DFT results

Mg10TlIn (C2), -3.6% biaxial strain in the (001) plane by DFT-r2SCAN → first-shell In bond distance (max.) 3.291 angstrom, lattice strain perpendicular to the (001) planes 4.528 %
In$_{2}$GaAs$_{3}$ (Imm2), keeping the In$_{2}$GaP$_{3}$ lattice by DFT-HSE06 → calculated smallest valence-to-conduction band gap at the same k-point 1.386 eV
Al$_{3}$PAs$_{2}$ (P3m1) by DFT-PBEsol → second-order elastic constant C$_{13}$ 40.78 GPa, second-order elastic constant C$_{33}$ 149.1 GPa, second-order elastic constant C$_{44}$ 36.44 GPa
CdSnO$_{3}$ (C2/m) by SevenNet-0 (machine-learned potential) → V/N 15 Å^3/atom
Mo$_{4}$S$_{4}$SeTe$_{3}$ (Pm), biaxially strained by +1% in the (001) plane, cell otherwise fixed by r²SCAN+D3(BJ) → calculated band gap 0.7 eV
Na2CdVF7 (Imma) by DFT-r2SCAN → highest spin magnetic moment among all atomic sites 1.850 μ_B
delafossite CuInO$_{2}$ (R-3m) by DFT-PBEsol → D$_{calc}$ 6.399 g/cm^3, average nearest-neighbour interatomic distance 1.922 angstrom, cell length a 3.299 angstrom, unit cell dimension c 17.37 angstrom, In-site bond length averaged over the 6 nearest neighbours 2.179 angstrom; vs measured: a = 3.29, c = 17.39 Å (3-layer polytype, powder)
CaMgZn4As4 (P2/m), -2.4% biaxial strain in the (001) plane by LDA+U → V/N 18 Å^3/atom
OsTeSe (Pmn2$_{1}$) by GW (G₀W₀@PBE) → calculated band gap 0.6 eV
InAlO$_{3}$ (P6$_{3}$/mmc) by HSE06@PBE → calculated smallest valence-to-conduction band gap at the same k-point 4.350 eV
Ta$_{5}$HfC$_{3}$Si$_{3}$ (Cm) by SevenNet-0 (machine-learned potential) → wavenumber of the lowest-lying optical phonon at the Brillouin zone centre (negative if imaginary) 71.65 1/cm
ZrTiO$_{4}$ (Cmmm), biaxially strained by +3.6% in the (001) plane, cell otherwise fixed by DFT (LDA) (remark: doubtful) → E(ε) − E(0) 39.18 meV/atom